Computed values

According to LDA, zinc-blende BP (F-43m) has a cell volume per atom of 11 Å^3/atom. Measurements on it find a volume of 11.68 Å³/atom (diffraction).
At the PBE level, silver subfluoride (Ag2F) shows a cell volume per atom of 16 Å^3/atom. Experiment gives it a volume of 14.56 Å³/atom (diffraction).
According to PBEsol, alpha-Fe2O3 (spins ferromagnetic) (remark: doubtful) has a cell volume per atom of 8 Å^3/atom. Experimentally, Fe2O3 (R-3c) has a volume of 10.06 Å³/atom (diffraction).
At the PBEsol level, monoclinic Ga2Al3NP4 (Cm) (-0.5% biaxial strain in the (100) plane) shows a cell volume per atom of 18 Å^3/atom.
According to rev-vdW-DF2, rhombohedral TaZrC2 (R-3m) has a cell volume per atom of 12 Å^3/atom.
At the LAK level, cubic Ti4CoIr3Sb4 (P-43m) shows a cell volume per atom of 19 Å^3/atom.
At the PBE level, rhombohedral Mg2HfGeO6 (R3) shows a cell volume per atom of 11 Å^3/atom.
At the PBEsol level, CaYPS (P4/mmm) (-1.6% biaxial strain in the (100) plane) shows a cell volume per atom of 22 Å^3/atom.
At the PET-OMat-S (machine-learned potential) level, hexagonal SiC (P-6m2) shows a cell volume per atom of 9 Å^3/atom. In experiments on SiC (27-layer polytype, R3m), the volume is 10.34 Å³/atom (diffraction).
According to PET-OMAD-S (machine-learned potential), LaRu3SiSb (P-6m2) (+1.6% uniaxial strain along [1-100]) has a cell volume per atom of 18 Å^3/atom.
According to r²SCAN, YNbCS (R3m) has a cell volume per atom of 16 Å^3/atom.
According to PBE, orthorhombic ZrTi3Si2Ge2 (Pmmm) (at 12 GPa) has a cell volume per atom of 15 Å^3/atom.
According to r²SCAN, Ni3Ti-type HfPt3 has a cell volume per atom of 16 Å^3/atom. Measurements on it find a volume of 15.83 Å³/atom (diffraction).
According to PBEsol, orthorhombic FeBiI (Pmn21) (-2.25% uniaxial strain along [001]) has a cell volume per atom of 23 Å^3/atom.
According to LDA, ZnWO4 (P2/c) (-0.75% uniaxial strain along [100]) has a cell volume per atom of 11 Å^3/atom. In the lab, unstrained ZnWO4 (P2/c) shows a volume of 11.07 Å³/atom (293 K, diffraction).
According to LDA, fcc Mo has a cell volume per atom of 15 Å^3/atom. Measurements on Mo (Im-3m) find a volume of 15.58 Å³/atom (diffraction).
At the PBEsol level, monoclinic ordered Hf1.5Zr1.5O (C2) (-1% biaxial strain in the (001) plane) shows a cell volume per atom of 17 Å^3/atom.
According to rev-vdW-DF2, 1T-HfSe2 (+1.5% biaxial strain in the (0001) plane) has a cell volume per atom of 25 Å^3/atom.
At the MACE-MPA-0+D3(BJ) (machine-learned potential) level, pyrochlore In2Ge2O7 (at 2 GPa) shows a cell volume per atom of 11 Å^3/atom. As measured, In2Ge2O7 (C2/m) at ambient pressure has a volume of 12.73 Å³/atom (300 K, diffraction).
According to LDA, SrHg2As2 (P-3m1) has a cell volume per atom of 24 Å^3/atom.
According to PBEsol, MnP-type NiGe has a cell volume per atom of 13 Å^3/atom. As measured, it has a volume of 13.40 Å³/atom (diffraction).
According to PBE, orthorhombic Dy3Mn2Sn9 (Immm) has a cell volume per atom of 25 Å^3/atom.
According to PET-OMat-S (machine-learned potential), B2 MnNi (Pm-3m) (+2.4% biaxial strain in the (110) plane) (remark: not the ground state) has a cell volume per atom of 13 Å^3/atom. Experimentally, unstrained MnNi (Pm-3m) has a volume of 13.23 Å³/atom (diffraction).
At the PBE+U level, trigonal Li2Mn2Al2O7 (P-31c) shows a cell volume per atom of 14 Å^3/atom.
According to PBEsol, NaCl-type SrSe has a cell volume per atom of 30 Å^3/atom. When SrSe (Fm-3m) is measured, the volume is 30.23 Å³/atom (diffraction).
According to PBE, trigonal ZnGeN2 (P3m1) (+2.4% uniaxial strain along [11-20]) has a cell volume per atom of 12 Å^3/atom. In the lab, unstrained ZnGeN2 (Pna21) shows a volume of 11.40 Å³/atom (diffraction).
At the PBE level, tetragonal MoGeSi (I4mm) shows a cell volume per atom of 15 Å^3/atom.
At the PBE level, cubic Cs3CeBr6 (Fm-3m) (at 1.5 GPa) shows a cell volume per atom of 47 Å^3/atom.
At the PET-OMat-S (machine-learned potential) level, monoclinic TaVMoO8 (Cm) (-1% uniaxial strain along [001]) shows a cell volume per atom of 14 Å^3/atom.
According to PBEsol, wurtzite AlAs (P63mc) has a cell volume per atom of 23 Å^3/atom. In the lab, AlAs (F-43m) shows a volume of 22.67 Å³/atom (diffraction).
At the PET-OMat-S (machine-learned potential) level, rock-salt GdN shows a cell volume per atom of 16 Å^3/atom. In experiments on GdN (Fm-3m), the volume is 15.62 Å³/atom (diffraction).
According to PBE+U, orthorhombic Ba2Cu2VO5 (Cmmm) has a cell volume per atom of 16 Å^3/atom.